{"formula": "Mg2ZnO3", "sg": "P-3m1", "case": "+2% biaxial strain in the (0001) plane", "xc": "revTPSS", "volume [Å³/atom]": 10}
{"formula": "FePtPdNi", "sg": "Pmmm", "xc": "SevenNet-l3i5 (machine-learned potential)", "volume [Å³/atom]": 14}
{"formula": "orthorhombic tridymite (silicon(IV) oxide)", "sg": "C222_1", "case": "+1.5% uniaxial strain along [100]", "xc": "non-SCC DFTB (tight binding)", "volume [Å³/atom]": 14, "expt.": "unstrained SiO2 (C2221): volume = 15.08 Å³/atom (diffraction)"}
{"formula": "ScAlPAs", "sg": "Pmm2", "xc": "DFT (PBE)", "volume [Å³/atom]": 25}
{"formula": "MoReSe4", "sg": "P21/m", "xc": "optB88-vdW", "volume [Å³/atom]": 22}
{"formula": "ordered CsAuBr2.5I0.5", "sg": "Fmm2", "xc": "PET-OMat-S (machine-learned potential)", "volume [Å³/atom]": 39}
{"formula": "ordered Hf0.5Zr0.5NbN2", "sg": "Pmm2", "xc": "DFT (PBEsol)", "volume [Å³/atom]": 11}
{"formula": "ThSn", "sg": "Pm-3m", "xc": "PET-OMat-S (machine-learned potential)", "volume [Å³/atom]": 29}
{"formula": "ordered PbSe0.875Te0.125", "sg": "C2/m", "xc": "DFT (PBEsol)", "volume [Å³/atom]": 29}
{"formula": "hcp Tc", "sg": "P63/mmc", "case": "+1.2% uniaxial strain along [1-100]", "xc": "vdW-DF-cx", "volume [Å³/atom]": 14, "expt.": "unstrained Tc (P63/mmc): volume = 14.30 Å³/atom (diffraction)"}
{"formula": "LuAlO3 (lutetium orthoaluminate)", "sg": "Imma", "xc": "PET-OMat-S (machine-learned potential)", "volume [Å³/atom]": 10}
{"formula": "chalcopyrite magnesium silicon diphosphide", "case": "+0.8% uniaxial strain along [001]", "xc": "MACE-MPA-0 (machine-learned potential)", "volume [Å³/atom]": 21, "expt.": "unstrained MgSiP2 (I-42d): volume = 20.65 Å³/atom (diffraction)"}
{"formula": "ordered In1.5Ga0.5O3", "sg": "R3", "case": "-1.2% uniaxial strain along [0001]", "xc": "PET-MAD-S 1.6 (machine-learned potential)", "volume [Å³/atom]": 12}
{"formula": "FeCo4Ni", "sg": "P3m1", "case": "+0.5% biaxial strain in the (0001) plane", "xc": "DFT (PBEsol)", "volume [Å³/atom]": 11}
{"formula": "PbCdTe2", "sg": "R-3m", "case": "+0.75% biaxial strain in the (0001) plane", "xc": "DFT-LDA", "volume [Å³/atom]": 30}
{"formula": "Co2Ni3Si10", "sg": "Immm", "case": "+2.4% uniaxial strain along [010]", "xc": "DFT (PBEsol)", "volume [Å³/atom]": 13}
{"formula": "ordered Sn0.625Si0.375", "sg": "R3m", "xc": "PET-OMat-S (machine-learned potential)", "volume [Å³/atom]": 30}
{"formula": "Cd3Be3S5Se", "sg": "P3m1", "case": "+1% uniaxial strain along [0001]", "xc": "r2SCAN meta-GGA", "volume [Å³/atom]": 20}
{"formula": "Sr2HfSnS6", "sg": "P-3m1", "xc": "MACE-MPA-0 (machine-learned potential)", "volume [Å³/atom]": 26}
{"formula": "natisite-type Li2TiGeO5", "case": "at 10 GPa", "xc": "DFT (PBEsol)", "volume [Å³/atom]": 10}
{"formula": "HfNbCN", "sg": "P-6m2", "xc": "WC", "volume [Å³/atom]": 13}
{"formula": "Hf2S3O", "sg": "P2_1", "case": "-1.2% biaxial strain in the (001) plane", "xc": "DFT (PBE)", "volume [Å³/atom]": 19}
{"formula": "Bi2TiAlO6", "sg": "P4/mmm", "xc": "PBE+U", "volume [Å³/atom]": 12}
{"formula": "CoNi6Cu", "sg": "P4/mmm", "xc": "MACE-MPA-0 (machine-learned potential)", "volume [Å³/atom]": 11}